Computed values

MgO | r2SCANh (remark: without LO-TO splitting) | ω_max(Γ) 405 cm⁻¹; vs lab value: highest zone-centre phonon = 401 cm⁻¹ (rocksalt, powder, IR absorption)